In4Te2SeS (I-4m2), +4.5% biaxial strain in the (001) plane | DFT-PBEsol (remark: doubtful) | energy relative to the unstrained cell: 26.55 meV/atom
Fe2PtPdNi4 (Pmmm), +2% (001) biaxial strain, out-of-plane dimension fixed | PET-OMat-S (machine-learned potential) | energy relative to the unstrained cell: 11.94 meV/atom | mean in-plane stress, positive in tension: 7.381 GPa
CoAs (P63mc) | SevenNet-l3i5 (machine-learned potential) | formation energy: 0.0 eV per atom; vs expt.: CoAs (CoP type, Pnma): formation enthalpy -13.6 kcal/mol, or -0.295 eV/atom (298 K)
Al5C3N (P63/mmc) | PBE+D3 | electron effective mass: 0.34 electron masses
RhAl3 (R-3m) | LAK | density of states within about 0.2 eV of the Fermi level: 0.431 states/eV per atom | mean Fermi velocity: 6.261 10⁵ m/s
HfMoS2Te2 (P3m1), +1.6% (0001) biaxial strain | rev-vdW-DF2 | lattice constant a: 3.548 Å | lattice constant c: 13.07 Å | density: 6.921 g/cm³ | mean distance to the nearest neighbour: 2.606 Å | shortest distance from Hf to its first shell of neighbours: 2.505 Å | longest distance from Hf to its first shell of neighbours: 2.505 Å
BiRuO3 (P4mm) | rev-vdW-DF2 | formation energy: -1.0 eV per atom
HfSSe (P-3m1) | B3LYP | calculated smallest direct gap: 2.090 eV
InOCl, sheet, +1.2% biaxial strain in its plane | DFT-HSE06 | ionization energy: 8.8 eV
PtNiSi4 (R-3m), at 2.5 GPa | LAK | density of states within about 0.2 eV of the Fermi level: 0.296 states/eV per atom
CdMgW2O8 (P2) | SevenNet-0 (machine-learned potential) | volume: 12 Å³ per atom
TiSSe (P3m1) | PBE+D3(BJ) | formation energy: -1.3 eV per atom
Al2S3 (R-3c) | PBE+D3 | calculated band gap: 2.5 eV; vs expt.: Al2S3 (P61): band gap 4.1 eV
PbMnI4 (R-3m), +1% (0001) biaxial strain, out-of-plane dimension fixed | LDA+U | largest spin moment on one atom: 4.556 μB
NiCr3O7 (R-3) | PBE+U | lattice constant a: 7.732 Å | lattice constant c: 14.68 Å
rock-salt SnTe (Fm-3m), +0.75% (0001) biaxial strain | DFT-PBEsol | calculated band gap: 0.0 eV; vs expt.: unstrained SnTe (rock salt, Fm-3m): band gap 0.18 eV